crystal  space group  system  functional  result  expt.
As4 Bi1 La5  I4/mmm, tetragonal  -  r2SCAN  density of states within about 0.2 eV of the Fermi energy 0.058 states/eV per atom  -
S1 Se5 Ti3  Cm, monoclinic  -  MGGAC  density of states within about 0.2 eV of the Fermi energy 0.118 states/eV per atom  -
W2Pt4Ni3  C2/m  -1.2% uniaxial strain along [100]  optB86b-vdW  density of states within about 0.2 eV of the Fermi energy 0.473 states/eV per atom  -
B2 TiAu  Pm-3m  at 2.5 GPa  LDA  density of states within about 0.2 eV of the Fermi energy 1.659 states/eV per atom; average electron speed at the Fermi level 2.801 10⁵ m/s; maximum local spin moment 0.000 μB  TiAu (orthorhombic Pmma) at ambient pressure: ordered moment 0.15 μB (for Ti, neutron diffraction)
Ag3InP2O8  C2/m  +3% biaxial strain in the (001) plane  DSH  calculated lowest direct band-gap energy E_dir 4.622 eV  -
Ag1 Cu1 Pd4 Sn2  P4/nmm, tetragonal  at 4 GPa  r2SCAN  density of states within about 0.4 eV of the Fermi energy 0.371 states/eV per atom  -
Ba1 Cu1 Te2  P4/nmm, tetragonal  -  PET-MAD-S 1.6 (machine-learned potential)  compression modulus 39 GPa  -
Co3 Fe3 Ni2  Immm, orthorhombic  -  PBEsol  density of states within about 0.2 eV of the Fermi energy 0.643 states/eV per atom; spin polarisation near the Fermi level -50.79 %; Voigt–Reuss–Hill shear modulus 77.90 GPa; Hill-averaged Young's modulus 209.3 GPa; maximum local spin moment 2.749 μB; ν_VRH 0.344  -
Ba2 Pb1 Sr1 Te4  P2/m, monoclinic  -  HSE06  enthalpy of formation -1.6 eV atom⁻¹  -
S2 Se2 Te2 Zr3  P-3m1, trigonal  biaxially strained by +1% in the (0001) plane  r2SCAN+D3(BJ)  strain energy 1.581 meV atom⁻¹; mean in-plane stress σ∥ (positive = tensile) 1.108 GPa  -
Hf2 Ir3 Mo1 Ti2  I-4m2, tetragonal  biaxially strained by -0.5% in the (001) plane  PBEsol  strain energy 1.022 meV atom⁻¹; mean in-plane stress σ∥ (positive = tensile) -1.922 GPa  -
Cd3 S1 Te2  Imm2, orthorhombic  -3% (001) biaxial strain, out-of-plane dimension fixed  r2SCAN  calculated energy band gap 1.1 eV  -